GaCuAuSc in No. 216
functional: DFT (PBEsol)
average DOS within approximately ±0.2 eV of the Fermi level: 0.371 states/eV per atom
average vF: 6.329 10⁵ m/s
modulus of rigidity (Hill average): 19.50 GPa
Young's modulus E in the Hill approximation: 55.58 GPa
elastic stiffness constant C11: 132.0 GPa
elastic stiffness constant C12: 119.1 GPa

Co9WTa2, slab cut parallel to the (0001) plane, film thickness ~12 Å, {111}-oriented with respect to the parent cubic axes, Rh in place of the outermost Co
functional: hybrid DFT (HSE06)
electron work function: 5.3 eV

ordered GaAs0.8Sb0.2 in No. 119
functional: SevenNet-0 (machine-learned potential)
modulus of rigidity (Hill average): 22.30 GPa
Young's modulus E in the Hill approximation: 58.60 GPa
elastic stiffness constant C11: 85.91 GPa
elastic stiffness constant C12: 30.62 GPa
elastic stiffness constant C13: 40.69 GPa
elastic stiffness constant C33: 75.92 GPa

CoVSi in No. 166
functional: r2SCAN0
calculated largest energy gap near the Fermi level: 1.427 eV
calculated gap between the highest occupied and lowest unoccupied levels: 1.427 eV

GaTaOCl4 in No. 5, freestanding sheet, 1-layer slab
functional: DFT-LDA
CBM depth below vacuum: 5.3 eV

IrRb4O4 in No. 87
functional: hybrid DFT (HSE06)
remark: not the ground state
calculated bandgap energy: 2.2 eV

(010) CrU2N3 surface in No. 71, d_slab = 3.7 Å
functional: DFT (r2SCAN)
remark: doubtful: it includes the strain energy of another functional's geometry
specific surface energy: 1.8 J/m^2

(10-10) InLiSe2 surface in No. 166, d_slab = 6.7 Å
functional: DFT (PBEsol)
specific surface energy: 0.5 J/m^2

BaPdI4O12 in P1
functional: hybrid DFT (HSE06)
calculated largest energy gap near the Fermi level: 3.941 eV
calculated gap between the highest occupied and lowest unoccupied levels: 3.941 eV
measured: band gap = 1.97 eV (UV-vis diffuse reflectance)

PbLa2I2 in No. 164, freestanding sheet, 1-layer slab
functional: HLE17
CBM depth below vacuum: 5.1 eV

Al2Co2RhRuTa2 in No. 115
functional: SCAN+rVV10
average DOS within approximately ±0.4 eV of the Fermi level: 0.314 states/eV per atom
spin polarisation near the Fermi level: 96.56 %
largest local magnetic moment (spin contribution): 1.457 Bohr magnetons

(001) Ti2Zr2N3 surface in No. 12, d_slab = 15.3 Å
functional: MACE-MPA-0 (machine-learned potential)
specific surface energy: 1.8 J/m^2

InY3O in No. 194, S-on-O substitution (SO), 1 out of 6
functional: OFR2
remark: doubtful: it includes the strain energy of another functional's geometry
energy of substitution: 2.9 eV

HfZr3O in Pm-3m
functional: DFT (r2SCAN)
a: 4.536 Å
crystallographic density Dx: 8.332 g/cc
nearest-neighbor distance averaged over all atoms: 2.456 Å
average distance from O to its 6 nearest neighbors: 2.268 Å

GaSc5Y2N8 in No. 21, neutral N vacancy (VN) (next to 1 Ga, 4 Sc and 1 Y), pure-element reservoirs, 32-atom supercell
functional: hybrid DFT (HSE06)
remark: doubtful: it includes the strain energy of another functional's geometry
E_f: 3.1 eV

Hf2Si in I4/mcm, Pb substituting for Hf, 1 in 16
functional: hybrid DFT (HSE06)
average DOS within approximately ±0.4 eV of the Fermi level: 0.332 states/eV per atom

HfSc14Mg in No. 123, neutral interstitial Sc (Sc_i), supercell size: 32 atoms
functional: HISS
average DOS within approximately ±0.4 eV of the Fermi level: 0.950 states/eV per atom

Ti6WIr5 in Cmmm, neutral Ir vacancy (site 3 of 3), 36-atom cell, from the pure elements
functional: hybrid DFT (HSE06)
remark: doubtful: it includes the strain energy of another functional's geometry
E_f: 1.5 eV

FeSrO6I in No. 149, S-on-I substitution (SI), 1 out of 6
functional: DFT (PBEsol)
remark: not the ground state
net magnetic moment of the simulation cell (spin only): 25 Bohr magnetons
largest local magnetic moment (spin contribution): 3.859 Bohr magnetons

CoTeS in P3m1, sheet, 1 layer
functional: rMS-RPBEl
remark: doubtful
electron work function: 4.3 eV

Ga3AlAs4 in Pmm2, neutral Al-on-Ga antisite (site 2 of 2), 32-atom cell, from the pure elements
functional: DFT (PBEsol)
E_f: -0.2 eV

Si8C7Ge in No. 25, B-on-C substitution (BC) (site 2 of 5), 1 out of 14
functional: r2SCAN-L
remark: doubtful: it includes the strain energy of another functional's geometry
energy of substitution: 0.1 eV

NbTa2Sc3C6 in No. 12
functional: DFT (PBEsol)
cell volume per atom: 11 Å3/atom

Ga3InN2Sb2 in No. 5, Cd-on-In substitution (CdIn), 1 out of 4
functional: DFT (PBEsol)
energy of substitution: 0.5 eV